DFT results

cubic Li2TiF6 (Fm-3m, #225) | DFT-PBEsol | theoretical band-gap energy: 4.92 eV
tetragonal Cs2KMoBrF5 (I4mm, #107), ε_biax = -1.5% in the (001) plane | DFT (r2SCAN) | largest local spin magnetic moment μ_spin: 1.960 μ_B | E(ε) − E(0): 1.651 meV atom⁻¹ | mean in-plane stress (negative in compression): -0.724 GPa
tetragonal Cu2Bi2O2SSe (P4mm, #99) | DSH | theoretical band-gap energy: 1.41 eV [experiment: BiCuOS0.5Se0.5 (alloy, P4/nmm): band gap = 0.89 eV (infrared diffuse reflectance)]
hexagonal FeGeN2 (P63/mmc, #194) | hybrid DFT (HSE06) | lowest optical phonon frequency at Γ (imaginary shown as negative): 63.39 cm-1
trigonal Ca3EuSn8 (P-3m1, #164) | HISS | net magnetization: 0.58 μB/atom
tetragonal Cu2InGaSe4 (I-42m, #121) | DFT (r2SCAN) | lowest optical phonon frequency at Γ (imaginary shown as negative): 56.84 cm-1 | mean phonon thermal conductivity κph at a temperature of 300 K: 6.765 W/(m·K) | phonon thermal conductivity along the c-axis at 300 K: 6.388 W/(m·K) | direction-averaged lattice contribution to the thermal conductivity at 300 K with every element isotopically pure: 6.818 W/(m·K)
monoclinic K3AlGa2O6 (C2/m, #12) | MACE-MPA-0 (machine-learned potential) | lowest optical phonon frequency at Γ (imaginary shown as negative): 119.6 cm-1
TaNbCo3Cu (R3m) | DFT (r2SCAN) | lowest optical phonon frequency at Γ (imaginary shown as negative): -79.68 cm-1
hexagonal TaSi2 | DFT-PBEsol | average DOS within approximately ±0.2 eV of the Fermi level: 0.366 states/eV per atom
tetragonal AgNi2AlO4 (I-42m, #121), ε_biax = +2.4% in the (110) plane | DFT (r2SCAN) (remark: doubtful: the cells may differ in a second way, such as a distortion that only some of them made, so their differences needn't come from the stated change; without LO-TO splitting) | highest Γ-point phonon frequency: 726 cm-1
hexagonal RbAgTe (P-6m2, #187) | DFT (LDA) | average volume per atom: 31.8 A^3/atom
monoclinic La2CrMoO8 (C2, #5) | DFT (r2SCAN) (remark: doubtful) | lowest optical phonon frequency at Γ (imaginary shown as negative): 79.39 cm-1
monoclinic PtGe3Se4Te4 (Cm, #8) | rVV10 | heat of formation: -0.11 eV atom⁻¹
trigonal AgSnGaF6 (P3, #143), ε_biax = -3% in the (0001) plane | DFT (r2SCAN) | average volume per atom: 13.3 A^3/atom
tetragonal ZrPdCu (I4mm, #107) | PET-MAD-S 1.6 (machine-learned potential) | Voigt–Reuss–Hill shear modulus: 39.13 GPa | E_VRH: 106.4 GPa | elastic stiffness constant C11: 145.1 GPa | elastic stiffness constant C12: 118.9 GPa | elastic stiffness constant C13: 101.8 GPa | elastic stiffness constant C33: 213.5 GPa
anatase TiO2 | r2SCAN+D3(BJ) | low-frequency dielectric constant: 44.7 [experiment: static permittivity = 31 (anatase, 298 K, at 1 MHz)]
Ti4NiAg (P4/mmm) | r2SCAN+rVV10 | average volume per atom: 15.6 A^3/atom
trigonal Hf2SnS2Se4 (P3m1, #156), uniaxial [11-20] strain of +2%, laterally clamped | TASK | theoretical band-gap energy: 1.11 eV
orthorhombic Sn2AlNbO6 (Pmm2, #25), in the unit cell of Pb2AlNbO6 | hybrid DFT (HSE06) | average distance from each atom to its closest neighbor: 1.950 Å | ⟨d⟩ from the Sn site to its 11 NNs: 2.754 Å
Na4Zr2Se3S3 (Cm) | DFT-PBEsol | lowest optical phonon frequency at Γ (imaginary shown as negative): 46.40 cm-1
Ti4WCu3 (P4/mmm) | PBEsol+SOC | net magnetization: 0.23 μB/atom
tetragonal Zr2Pt2GaBi (I-42d, #122) | r2SCAN+rVV10 | average volume per atom: 21.1 A^3/atom
2H-BaNiO3 (P63/mmc) | MACE-MPA-0 (machine-learned potential) | average volume per atom: 13.7 A^3/atom [experiment: volume = 13.20 Å³/atom (diffraction)]
monoclinic Hg3STe2 (C2, #5) | hybrid DFT (HSE06) | heat of formation: -0.21 eV atom⁻¹